Simulation summary

Within HSE06, Zr3Cd3Cu2 (P-62m) (in the unit cell of Zr3Au3Cu2) is found to have a calculated band gap of 0.00 eV.

Within r2SCAN, CsYHgF6 (P312) (remark: doubtful: two programs disagree under PBEsol) is found to have a c lattice constant of 6.179 Å.

Within WC, CsLiPdF6 (P312) (remark: doubtful: it includes the strain energy of another functional's geometry) is found to have a ΔHf of -2.13 eV per atom.

Within LDA, Ti5NbC3 (P31m) is found to have a N(E) within ~0.2 eV of EF of 0.899 states/eV per atom.

Within r2SCAN, MoP2 (C2/m) is found to have a shortest P–X distance (X in the first shell) of 2.198 Å and a maximum first-shell bond length around phosphorus of 2.734 Å.

BeInAlTeSe3 (P1) was studied in r2SCAN, where its low-frequency dielectric constant equals 9.5.

cubic BaSi2 (+1.5% uniaxial deformation along [001]) was studied in GW (G0W0@r2SCAN) (remark: doubtful), where its calculated min. direct gap equals 0.330 eV. Experiment gives BaSi2 (Pnma) a smallest direct gap of 1.39 eV (film, 500 nm, 295 K, direct absorption edge from photocurrent spectrum).

Within HSE06, Mg3N2 (R-3c) (under 16 GPa pressure) is found to have a calculated min. direct gap of 3.013 eV. Experiment gives Mg3N2 (anti-bixbyite, Ia-3) at ambient pressure a band gap of 2.8 eV.

Within MACE-MPA-0 (machine-learned potential), RbKH2I4 (I222) is found to have an atomic volume of 38.0 Å³/atom.

alpha-CuInSe2 was studied in PBEsol (remark: doubtful), where its lattice contribution to the c-axis thermal conductivity at room temperature equals 7.593 W/(m·K). In the lab, CuInSe2 (I-42d) shows a thermal conductivity of 3.7 W/(m K) (chalcopyrite, 300 K).

SrScZn4 (Pmmm) was studied in PBEsol, where its ΔHf equals -0.22 eV per atom.

Sc3N (R-3c) was studied in LDA, where its calculated band gap equals 0.00 eV.

Within r2SCAN, MgZn3Se4 (P-4m2) is found to have a ΔHf of -0.99 eV per atom.

ScZnGa2 (R-3m) was studied in HSE06 (remark: doubtful: it includes the strain energy of another functional's geometry), where its ΔHf equals -0.34 eV per atom.

BaBePH (P3m1) was studied in evGW0@r2SCAN, where its calculated band gap equals 2.41 eV.

Within r2SCAN, In5N2PAs2 (R3m) ((0001) biaxial strain, ε = +0.8%) is found to have a N(E) within ~0.2 eV of EF of 0.077 states/eV per atom, a strain-induced change in total energy of 1.222 meV/atom and an average in-plane stress (tensile positive) of 1.060 GPa.

Within PET-OMat-S+D3(BJ) (machine-learned potential), Al6AsN5 (P31m) is found to have a bulk modulus B of 164 GPa.

LuNi4Sn (Cmmm) was studied in HSE12, where its atomic volume equals 14.7 Å³/atom. In experiments on LuNi4Sn (F-43m), the volume is 14.18 Å³/atom (diffraction).

Within PBEsol, ordered Sc0.5Al0.5N (P4/mmm) ((001) biaxial strain, ε = +1.2%) is found to have a min. optical phonon freq. at Γ (imag. as negative) of 140.6 cm⁻¹.

Within PBEsol, P2O2Te (I4/mmm) is found to have an atomic volume of 13.8 Å³/atom.

HfO2 (Pca21) (+1% biaxial strain in the (100) plane) was studied in r2SCAN, where its min. optical phonon freq. at Γ (imag. as negative) equals 117.7 cm⁻¹, its direction-averaged lattice contribution to the thermal conductivity at room temperature equals 10.04 W/(m·K) and its average κL at room temperature (isotopically pure) equals 10.06 W/(m·K). As measured, unstrained HfO2 (monoclinic, P21/c) has a thermal conductivity of 1.67 W/(m K) (311 K).

CuInTe2 (R3m) was studied in LDA, where its ΔHf equals -0.18 eV per atom. In experiments on CuInTe2 (I-42d), the formation enthalpy is -107.1 kJ/mol.

Mn2C (I4/mcm) was studied in HSE03 (remark: doubtful: it relaxed to a cell whose proportions differ from the given one's by over 8%), where its atomic volume equals 11.0 Å³/atom.

NaLiSO4 (I-4) (in the unit cell of NaLiSeO4) was studied in r2SCAN, where its calculated band gap equals 5.91 eV.

HfTiNiW3 (R3m) was studied in vdW-DF2, where its N(E) within ~0.4 eV of EF equals 1.095 states/eV per atom.

brownmillerite Sr2In2O5 ((100) biaxial strain, ε = +1.2%) was studied in r2SCAN, where its min. optical phonon freq. at Γ (imag. as negative) equals 80.44 cm⁻¹, its average high-frequency dielectric constant equals 3.873 and its isotropically averaged refractive index n(λ → ∞) equals 1.968.

α-quartz SiO2 (P3221) (+1% uniaxial strain along [0001]) was studied in r2SCAN (remark: without LO-TO splitting), where its highest phonon wavenumber at q = 0 (without LO–TO splitting) equals 1165 cm⁻¹. In the lab, unstrained SiO2 (P3221) shows a highest zone-centre phonon of 1157 cm⁻¹ (1.5 K, infrared reflectivity fit).

α-PbO2-type CaCl2 was studied in PET-OMAD-S (machine-learned potential), where its θD from elastic constants equals 234.6 K.

Within LDA (VWN), TiPtHg (P4/nmm) (+2.4% shear strain between [100] and [001]) is found to have a N(E) within ~0.2 eV of EF of 0.926 states/eV per atom.

Sc2Co5NiB4 (Cmmm) was studied in RPA@r2SCAN, where its ΔHf equals -0.44 eV per atom.

AgCuF6 (R-3) was studied in SevenNet-l3i5 (machine-learned potential) (remark: doubtful: it relaxed to a cell whose proportions differ from the given one's by over 8%), where its atomic volume equals 15.2 Å³/atom.

TaHfMoRh (P4mm) was studied in HSEsol, where its calculated band gap equals 0.00 eV.